First-principles data

[revTPSS] zinc-blende GaN (space group F-43m, no. 216): E − E_WZ = 6.95 meV per atom
[GGA-PBEsol] RbCsGe2Cl6 (space group Pm, no. 6), +1.6% uniaxial strain along [100], other dimensions held (remark: doubtful): electron effective mass = 1.20 m₀
[GGA-PBE] ZnAg2 (space group I4/mmm, no. 139): volume per atom = 16.7 Å³ per atom
[rigid-ion Morse (force field)] Ba2ZrTiO6 (space group Amm2), +0.5% uniaxial strain along [100] (remark: doubtful): E(ε) − E(0) = 0.268 meV per atom, σ (uniaxial, tension positive) = 1.221 GPa
[PBE0@PBE] GaTlSeTe (space group Pm, no. 6): calculated E_gap = 1.31 eV
[PET-OMat-S (machine-learned potential)] L12 Pd3Fe (space group Pm-3m), +1.2% biaxial strain in the (001) plane: E(ε) − E(0) = 2.218 meV per atom, half-trace of the in-plane stress tensor (compression negative) = 1.969 GPa
[PET-OMat-S (machine-learned potential)] NbTaC (space group P2/m, no. 10): wavenumber of the lowest-lying optical phonon at the Brillouin zone centre (negative if imaginary) = 124.6 cm⁻¹
[GGA-PBEsol] ordered Mg0.5Zn0.5O (space group R3m, no. 160): ε(0) = 7.6
[GGA-PBE] ordered Ge0.625Si0.375 (space group P3m1, no. 156), +0.5% uniaxial strain along [11-20]: volume per atom = 22.6 Å³ per atom
[GGA-PBEsol] A-type La2O3: volume per atom = 15.9 Å³ per atom [experimental value: La2O3 (Ia-3): volume 18.62 Å³/atom (diffraction)]
[GGA-PBEsol] SnCs2I6 (space group Fm-3m, no. 225), -1% biaxial strain in the (001) plane: density = 4.968 g/cm³, mean nearest-neighbour (NN) spacing = 3.132 Å, shortest Cs nearest-neighbour distance = 4.045 Å, first-shell Cs bond distance (max.) = 4.092 Å, ε_⊥ (normal to the (001) plane) = 1.296 %
[MACE-MPA-0 (machine-learned potential)] ZnCdCa2O4 (space group Cm, no. 8): Voigt–Reuss–Hill shear modulus = 25.49 GPa, E_Hill = 69.42 GPa, polycrystalline Poisson's ratio ν (Hill average) = 0.362, isotropic aggregate V_P = 5.266 km/s, v_t (polycrystal) = 2.452 km/s, Θ_D (elastic) = 327.9 K